DFT results

| Crystal | Space group | Theory | Cell volume per atom [Å^3/atom] | experiment |
|---|---|---|---|---|
| PdAu$_3$In | Cmcm | DFT (r2SCAN) | 17.5 | - |
| Tc$_2$Si | I4/mmm | DFT (r2SCAN) | 13.2 | - |
| Ti4C3N | R-3m | DFT (r2SCAN) | 10.0 | - |
| β-SnSe | - | r²SCAN+rVV10 | 26.4 | SnSe (Fm-3m): volume = 27.27 Å³/atom (diffraction) |
| Nb2AlC MAX phase | P63/mmc | DFT (r2SCAN) | 14.6 | - |
| Hf2MoIr | Fm-3m | DFT (r2SCAN) | 17.5 | - |
| ZrTaC$_2$ | R-3m | DFT (r2SCAN) | 12.0 | - |
| Zr$_2$ZnC | P6$_3$/mmc | DFT (r2SCAN) | 17.1 | - |